| compound | symmetry | functional | result | experiment |
|---|---|---|---|---|
| Cs2In3 | No. 139 | r2SCAN+rVV10 | volume 39.4 Å³/atom | Cs2In3 (I-4m2): volume 39.42 Å³/atom (diffraction) |
| LiRuAs | P4/nmm | anisotropic Eliashberg theory in PBEsol | anisotropic Eliashberg T_c 0.0 K | - |